Within B3LYP, Be2Mg3Se2Te3 [R3m] (+1% (0001) biaxial strain) is found to have a theoretical smallest direct gap of 2.793 eV.
Within SevenNet-l3i5 (machine-learned potential), HfN [P-62m] (-1.5% biaxial strain in the (0001) plane) is found to have a volume of 12.6 Å³/atom. In the lab, unstrained HfN (Fm-3m) shows a volume of 11.53 Å³/atom (diffraction).
Fe3Sn2 [R-3m] (pressurized to 3 GPa) was studied in r2SCAN, where its theoretical band gap equals 0.00 eV.
NaGaTe2 [Cccm] was studied in r2SCAN, where its volume equals 31.9 Å³/atom.
Within PET-OMat-S (machine-learned potential), Sb4Al3P6As [R3m] (remark: without LO-TO splitting) is found to have a highest zone-center phonon of 453 cm-1.
C20H20S2 [P-1] (at 2 GPa) was studied in rVV10, where its theoretical smallest direct gap equals 2.400 eV.
Within MEAM (force field), CrNi5 [P4/mmm] is found to have a volume of 11.1 Å³/atom.
LiSb3O4Br2 [Amm2] was studied in r2SCAN, where its electron effective mass equals 0.57 m_e.
Ba2BiTaO6 [R-3] was studied in r2SCAN, where its volume equals 15.8 Å³/atom.
Within HSE06, CaAgSb [P-6m2] (remark: doubtful: it includes the strain energy of another functional's geometry) is found to have a formation energy of -0.75 eV/atom.
Within rev-vdW-DF2, GaBN2 [P-6m2] (pressurized to 1 GPa) (remark: doubtful) is found to have a hole mass (harmonic mean over directions) of 0.514 m_e.
SnSTe [R-3m] was studied in HSE06 (remark: doubtful: it includes the strain energy of another functional's geometry), where its energy relative to the P2/m structure equals 56.92 meV/atom.
Pb4HgSeTe4 [I4/mmm] was studied in B3LYP, where its theoretical smallest direct gap equals 1.681 eV and its median energy of the optical transitions equals 2.890 eV.
Within PET-OMat-S (machine-learned potential), V2Ni3Zn [P4/mmm] is found to have an elastic constant C44 of 108.6 GPa, a highest zone-centre vibration of the computed cell of 292.1 cm⁻¹, a Poisson's ratio (Hill average) of 0.304, a longitudinal speed of sound in a polycrystal of 5.889 km/s, a transverse speed of sound in a polycrystal of 3.123 km/s and an elastic Debye temperature of 454.9 K.
Pt2CoNiGe2 [P-4m2] was studied in PBEsol, where its density equals 13.58 g/cm³, its mean distance to the nearest neighbour equals 2.371 Å, its lattice constant a equals 3.607 Å, its lattice constant c equals 6.136 Å and its mean distance from the Co site to its 12 nearest neighbours equals 2.581 Å.
Within r2SCAN, Ni3N [P6322] (+1% uniaxial strain along [1-100]) is found to have a mean transverse strain of -0.346 %.
Bi2Si2O7 [C2/m] (+0.5% (001) biaxial strain) was studied in r2SCAN, where its theoretical band gap equals 2.67 eV.
CuMg3O4 [R-3m] (in the unit cell of CdMg3O4) was studied in HSE06, where its largest spin moment on one atom equals 0.629 μB.
Within r2SCAN, In3GaP4 [I-42m] is found to have an elastic Debye temperature of 334.5 K.
Ag2MoBr6 [R-3] (+1% uniaxial strain along [11-20]) was studied in BEEF-vdW, where its theoretical band gap equals 0.00 eV.
Within r2SCAN, Co6GaAl5 [Cmmm] is found to have a density of states within about 0.4 eV of the Fermi level of 0.472 states/eV per atom.
Within HSE06, 4H-silicon carbide (+1.5% [1-100]/[11-20] shear strain) is found to have a theoretical band gap of 3.05 eV. When unstrained SiC (4H, P63mc) is measured, the band gap is 3.3 eV.
Ba4Pt [Pm-3m] (+0.75% (001) biaxial strain) was studied in HSE06, where its density of states within about 0.2 eV of the Fermi level equals 0.752 states/eV per atom, its energy relative to the unstrained cell equals 0.512 meV/atom and its mean in-plane stress, positive in tension equals 0.240 GPa.
Within DD-r2SCANH, TiSiO4 [I41/a] is found to have a theoretical band gap of 4.35 eV.